trigonal silver dicyanamide (AgC2N3): theory against experiment

Lattice constant a: expt.: 3.601 Å (single crystal, X-ray diffraction); 3.599 Å (single crystal, 293 K, single-crystal X-ray diffraction) | calculated: r2SCAN 3.531 Å
Lattice constant c: expt.: 22.859 Å (single crystal, 293 K, single-crystal X-ray diffraction); 22.868 Å (single crystal, X-ray diffraction) | calculated: r2SCAN 23.85 Å